DFT results

chalcopyrite zinc germanium nitride / r²SCAN / mean atomic volume 11 Å^3/atom; vs observed: ZnGeN2 (Pna21): volume 11.40 Å³/atom (diffraction)
trigonal Zn₈S₅Se₂Te in P3m1, Te_Zn× center (site 5 of 8), 48-atom cell / r²SCAN / average displacement of first-nearest-neighbor atoms away from the defect site 0.321 angstrom / maximum change in position of a host atom 0.370 angstrom
tetragonal Cu₄Ni₅(001) slab in I4/mmm, 3.5 Å film / HSE12s (remark: doubtful: it includes the strain energy of another functional's geometry) / surface formation energy 0.9 J m⁻²
cubic PbRhMo₆ in Pm3̄ / RPA@r²SCAN / alloy formation enthalpy from the Pm3̄n parent compounds Mo₃Rh and Mo₃Pb 20.29 meV per atom
hexagonal Al₃Ga₂RuSc₃(101̄0) slab in P6̄2m, 17.2 Å film / r²SCAN / average nearest-neighbour interatomic distance 2.634 angstrom / height difference between the highest and lowest nuclei in the film 15.96 angstrom / shortest interatomic distance d_min 2.516 angstrom
trigonal SrBa₂S₃ in P3̄m1 / AM05 / B0 46 GPa
hexagonal BiInTi₄N₂ in P6̄m2, Bi_Ti× center (site 2 of 2), 32-atom cell, from the pure elements / mBEEF (remark: doubtful: it includes the strain energy of another functional's geometry) / defect formation enthalpy ΔHf 4.7 eV
chalcopyrite CdSnP2 in I-42d, Hg substituting for Cd, 1 in 8 / HSE / ΔE_sub 0.6 eV
rhombohedral ZrYP₂(101̄0) slab in R3̄m, 11.0 Å film / SOGGA / vacuum work function 3.8 eV
orthorhombic VBaN₃(100) slab in Cmcm, 8.5 Å film / GGA-PBEsol (remark: doubtful) / largest local spin magnetic moment μ_spin 0.735 μB
orthorhombic GaPd₂Sr₂(100) slab in Immm, 6.5 Å film / r²SCAN / average nearest-neighbour interatomic distance 2.749 angstrom / height difference between the highest and lowest nuclei in the film 4.712 angstrom / shortest interatomic distance d_min 2.470 angstrom
Mg3Cd2ZnS6 in P3m1, Ga substituting for Zn, 1 in 4 / r²SCAN+D4 (remark: doubtful: the moment doesn't fit the electron count, so bands are partly filled on this k-mesh) / total magnetic moment per cell 0.762 μB / largest local spin magnetic moment μ_spin 0.181 μB
monoclinic Al₃Pt₂Sr₂(100) slab in C2/m, 4.9 Å film / r²SCAN+SOC (remark: doubtful: it includes the strain energy of another functional's geometry) / surface formation energy 1.0 J m⁻²
monoclinic PtTaZrGe₂ in Cm / DFT-LDA (remark: doubtful: it includes the strain energy of another functional's geometry) / formation enthalpy -0.6 eV atom⁻¹
rhombohedral Al₃Ag₄ in R3, V_Ag× center (site 2 of 2), 28-atom cell / r²SCAN+rVV10 / average DOS within approximately ±0.4 eV of the Fermi level 0.287 states/eV per atom
IrCuZnGa in I-4m2 / GGA-PBEsol / lowest q = 0 optical phonon frequency ν_opt (minus sign if imaginary) 90.95 cm-1
rhombohedral Pd₆Y₂B in R3̄m / PET-MAD-S 1.6 (machine-learned potential) (remark: doubtful) / elastic tensor component C44 35.36 GPa / VRH Poisson's ratio 0.398 / isotropic aggregate VP 4.146 km s⁻¹ / transverse acoustic velocity vT in polycrystalline form 1.706 km s⁻¹ / Debye temperature from elastic constants 227.0 K
TiRu3Al2 in P4/mmm / GGA-PBEsol / formation enthalpy -0.7 eV atom⁻¹
Hf6In2S in Fm-3m, (111) surface, 5.3 Å film / HSE (remark: doubtful: it includes the strain energy of another functional's geometry) / surface formation energy 2.0 J m⁻²
tetragonal CuCo₂Ti₂(100) slab in P4/mbm, 6.7 Å film / r²SCAN+rVV10 / vacuum work function 3.8 eV
VWAsP in Pmn21, (010) surface, 5.7 Å film / rMS-RPBEl / vacuum work function 4.8 eV
trigonal Y₂Mg₆Ca in P3̄1m, V_Mg× center, 54-atom cell / r²SCAN / average displacement of first-nearest-neighbor atoms away from the defect site -0.003 angstrom / maximum change in position of a host atom 0.176 angstrom
Mn2Cr3AlSe8 in R-3m, I substituting for Se (next to 3 Cr and 1 Mn), 1 in 16 / GGA-PBEsol (remark: doubtful: the moment doesn't fit the electron count, so bands are partly filled on this k-mesh) / calculated ε(lowest unoccupied) − ε(highest occupied) 0.000 eV
monoclinic SnPbLi₂S₂Se₂ in P2 / AM05 (remark: doubtful: it includes the strain energy of another functional's geometry) / formation enthalpy -0.7 eV atom⁻¹
monoclinic TaHf₂TiSe₈ in P2/m, Bi_Hf center (site 1 of 2), 1 in 4 / r²SCAN+D3(BJ) / ΔE_sub 4.8 eV
trigonal WTaN in P3m1, Nᵢ× center, 27-atom cell / MGGAC / average DOS within approximately ±0.4 eV of the Fermi level 0.562 states/eV per atom
Ti4SiC2Sb in P-6m2, neutral Sb vacancy, 32-atom cell / r²SCAN / average displacement of first-nearest-neighbor atoms away from the defect site -0.006 angstrom / maximum change in position of a host atom 0.057 angstrom
monoclinic Hf₂Se₃(110) slab in P2₁/m, 12.7 Å film / r²SCAN (remark: doubtful: the cell's symmetry or starting geometry may have kept it from a lower structure) / surface formation energy 1.3 J m⁻²
orthorhombic ZnCd₃S₃Se in Amm2, S_Se× center, 32-atom cell, from the pure elements / r²SCAN / defect formation enthalpy ΔHf -0.3 eV
orthorhombic In₄PtSr(110) slab in Cmcm, 13.2 Å film / HSE / vacuum work function 3.5 eV
Pd14AuBi in P4/mmm, neutral Pd vacancy (site 2 of 5), 32-atom cell / r²SCAN / average displacement of first-nearest-neighbor atoms away from the defect site -0.040 angstrom / maximum change in position of a host atom 0.051 angstrom
orthorhombic Bi₃Ni(010) slab in Pnma, 6.1 Å film / MACE-MPA-0 (machine-learned potential) / surface formation energy 0.4 J m⁻²